crystal  space group  case  theory  result  experimental value
trigonal BaAl2PbSi  P3m1, No. 156  -  r2SCAN  electronic density of states near the Fermi level (within about 0.4 eV) 0.268 states/eV per atom  -
orthorhombic PdNiSi2  Pmmn, No. 59  -  PBEsol  electronic density of states near the Fermi level (within about 0.4 eV) 0.279 states/eV per atom  -
tetragonal AgAuCu2Sn2  P4/mmm, No. 123  2 + 2 superlattice  PBEsol  electronic density of states near the Fermi level (within about 0.4 eV) 0.324 states/eV per atom  -
orthorhombic Fe2CoPt3Rh2  Pmm2, No. 25  -  PBEsol  electronic density of states near the Fermi level (within about 0.4 eV) 0.986 states/eV per atom; spin polarization P close to the Fermi level -8.62 %; largest local magnetic moment (spin contribution) 3.150 Bohr magnetons  -
PdPb4  Ccce  -  RPBE  electronic density of states near the Fermi level (within about 0.4 eV) 0.494 states/eV per atom  -
rutile vanadium dioxide  P42/mnm, No. 136  -  revPBE  electronic density of states near the Fermi level (within about 0.4 eV) 0.514 states/eV per atom; spin polarization P close to the Fermi level 83.70 %; largest local magnetic moment (spin contribution) 0.829 Bohr magnetons  -
monoclinic Co2Ir2NiCu3  P2, No. 3  1 + 1 superlattice  PBE  electronic density of states near the Fermi level (within about 0.4 eV) 1.114 states/eV per atom; spin polarization P close to the Fermi level -43.00 %; largest local magnetic moment (spin contribution) 1.773 Bohr magnetons  -
hexagonal indium  P63/mmc, No. 194  -  r2SCAN  electronic density of states near the Fermi level (within about 0.4 eV) 0.445 states/eV per atom  -
monoclinic YTaSiGe  Pc, No. 7  2 + 2 superlattice  PBEsol  electronic density of states near the Fermi level (within about 0.4 eV) 0.343 states/eV per atom  -
fcc nickel  -  -  rSCAN  electronic density of states near the Fermi level (within about 0.4 eV) 1.256 states/eV per atom; spin polarization P close to the Fermi level -76.29 %; largest local magnetic moment (spin contribution) 0.743 Bohr magnetons; direction-averaged Drude plasma frequency 7.573 eV; ρ0λ averaged over transport directions 4.540 10⁻¹⁶ Ω m²  ordered moment = 0.6 μB (for Ni, reduced to saturation at 0 K), plasma energy = 4.88 eV (Drude fit by eye to infrared optical constants); Ni (Fm-3m): product of resistivity and mean free path = 18.3 10⁻¹⁶ Ω m² (film, 295 K, by Fuchs' model, Fuchs-Sondheimer fit of resistivity against thickness)
HfZrTi2Si2Ge2  Pm  1 + 1 superlattice  r2SCAN+rVV10  electronic density of states near the Fermi level (within about 0.4 eV) 0.343 states/eV per atom  -
rhombohedral Nb2S2TeSe  R3m, No. 160  1 + 1 superlattice  PBE  electronic density of states near the Fermi level (within about 0.4 eV) 0.749 states/eV per atom  -
orthorhombic Au2CuPdIn3Sn  Pmm2, No. 25  1 + 1 superlattice  PBEsol  electronic density of states near the Fermi level (within about 0.4 eV) 0.356 states/eV per atom  -
orthorhombic ZrTi2VSi2Ge2  Pmmm, No. 47  2 + 2 superlattice  PBE  electronic density of states near the Fermi level (within about 0.4 eV) 0.628 states/eV per atom  -
hexagonal niobium carbide  P-6m2, No. 187  -  PBE  electronic density of states near the Fermi level (within about 0.4 eV) 0.760 states/eV per atom  -
trigonal Pt2SeSTe2  P3m1, No. 156  1 + 1 superlattice  PBE  electronic density of states near the Fermi level (within about 0.4 eV) 0.288 states/eV per atom  -
tetragonal CuAgIn5Sn  P4mm, No. 99  2 + 2 superlattice  r2SCAN  electronic density of states near the Fermi level (within about 0.4 eV) 0.351 states/eV per atom  -
trigonal CoNi2Cu  P3m1, No. 156  -  PBEsol  electronic density of states near the Fermi level (within about 0.4 eV) 1.179 states/eV per atom; spin polarization P close to the Fermi level -61.58 %; largest local magnetic moment (spin contribution) 1.642 Bohr magnetons  -
orthorhombic YMnCo  Imma, No. 74  -  RPBE  electronic density of states near the Fermi level (within about 0.4 eV) 1.041 states/eV per atom; spin polarization P close to the Fermi level -9.35 %; largest local magnetic moment (spin contribution) 2.368 Bohr magnetons  -
orthorhombic Ti2TaNbSi2Ge2  Pmm2, No. 25  1 + 1 superlattice  PBE  electronic density of states near the Fermi level (within about 0.4 eV) 0.543 states/eV per atom  -
hexagonal MnFeNi2Ge2  P-6m2, No. 187  2 + 2 superlattice  r2SCAN  electronic density of states near the Fermi level (within about 0.4 eV) 0.611 states/eV per atom; spin polarization P close to the Fermi level -47.18 %; largest local magnetic moment (spin contribution) 3.606 Bohr magnetons  -
hexagonal TaNbPb2S4  P-6m2, No. 187  1 + 1 superlattice  BLYP  electronic density of states near the Fermi level (within about 0.4 eV) 0.337 states/eV per atom  -
HfTaNb2C4  P-6m2  2 + 2 superlattice  PBE  electronic density of states near the Fermi level (within about 0.4 eV) 0.342 states/eV per atom  -
rhombohedral NbSTe  R3m, No. 160  -  PBE+D3(BJ)  electronic density of states near the Fermi level (within about 0.4 eV) 0.766 states/eV per atom  -